α-cristobalite GeO2 (P4_12_12, #92), ε_biax = -0.8% in the (001) plane by DFT (LDA) → V/N 12.8 Å^3/atom [experiment: unstrained GeO2 (P42/mnm): volume = 9.22 Å³/atom (diffraction)]